Computed values

SrAl2Si2 (P-3m1)
functional: r2SCAN+rVV10
average volume per atom: 22.5 Å^3/atom

Si-wadeite (K2Si4O9)
functional: DFT-r2SCAN
average volume per atom: 12.0 Å^3/atom
lab value: volume 12.00 Å³/atom (diffraction)

LiY2Ga (#225)
functional: DFT-PBEsol
average volume per atom: 22.6 Å^3/atom

NaTlO2 (#166)
functional: DFT-r2SCAN
average volume per atom: 13.4 Å^3/atom

RbLiCl2 (#63)
functional: r2SCAN+rVV10
average volume per atom: 24.2 Å^3/atom

RbF (#216)
functional: DFT-r2SCAN
average volume per atom: 29.9 Å^3/atom
lab value: RbF (Fm-3m): volume 22.43 Å³/atom (diffraction)

Mg9NiCu8Sn9 (#157)
functional: DFT-r2SCAN
average volume per atom: 19.5 Å^3/atom

RbK3S3Cl2 (#31)
functional: r2SCAN+rVV10
average volume per atom: 29.0 Å^3/atom

Co3RhP8 (#1)
functional: DFT-r2SCAN
average volume per atom: 13.5 Å^3/atom

CsBTeS (#71)
functional: r2SCAN+rVV10
average volume per atom: 35.0 Å^3/atom

LaRuGe (#129)
functional: r2SCAN+rVV10
average volume per atom: 21.8 Å^3/atom

Ag2AlBS4 (#17)
functional: DFT-r2SCAN
average volume per atom: 18.6 Å^3/atom

epsilon-MoO3
functional: DFT-r2SCAN
average volume per atom: 13.0 Å^3/atom
lab value: MoO3 (Pnma): volume 12.69 Å³/atom (diffraction)

LiRa3Au (P-6m2)
functional: DFT-r2SCAN
average volume per atom: 49.4 Å^3/atom

GeSiSe4 (I-4)
functional: r2SCAN+rVV10
average volume per atom: 26.3 Å^3/atom

SrZnCl4 (#88)
functional: rev-vdW-DF2
average volume per atom: 25.2 Å^3/atom

Hg(NH2)F (#51)
functional: HSE06+D3
average volume per atom: 11.0 Å^3/atom

NbNTeO7 (#5)
functional: r2SCAN+D4
average volume per atom: 14.3 Å^3/atom

KSbSe2 (R-3m)
functional: DFT-r2SCAN
average volume per atom: 29.4 Å^3/atom
lab value: KSbSe2 (P-1): volume 30.48 Å³/atom (diffraction)

Pd3PtIn4 (Im-3m)
functional: DFT-r2SCAN
average volume per atom: 17.5 Å^3/atom

PdCl2 (#15)
functional: r2SCAN+rVV10
average volume per atom: 23.0 Å^3/atom
lab value: PdCl2 (Pnnm): volume 23.33 Å³/atom (diffraction)

Cs3SbSe4 (#161)
functional: r2SCAN+rVV10
average volume per atom: 39.7 Å^3/atom

Ni2CdIn8 (#65)
functional: DFT-r2SCAN
average volume per atom: 25.0 Å^3/atom

RbLa3Te4 (#166)
functional: DFT-r2SCAN
average volume per atom: 37.6 Å^3/atom

Ca3Ni4In4 (#217)
functional: DFT-r2SCAN
average volume per atom: 21.1 Å^3/atom

AgHCO3 (#2)
functional: r2SCAN+D4
average volume per atom: 10.6 Å^3/atom

GaSnO(BO3) (Pnma)
functional: r2SCAN+rVV10
average volume per atom: 11.9 Å^3/atom

TlSr2SbO6 (R-3)
functional: DFT-r2SCAN
average volume per atom: 14.0 Å^3/atom

Y2MgNi2 (P4/mbm)
functional: DFT-r2SCAN
average volume per atom: 20.2 Å^3/atom

CuNi4O5 (#87)
functional: DFT-r2SCAN
average volume per atom: 9.1 Å^3/atom

rock-salt ZrC
functional: DFT-r2SCAN
average volume per atom: 13.1 Å^3/atom
lab value: volume 12.98 Å³/atom (298 K, diffraction)

Ag2TeI6 (P-31m)
functional: r2SCAN+D4
average volume per atom: 36.7 Å^3/atom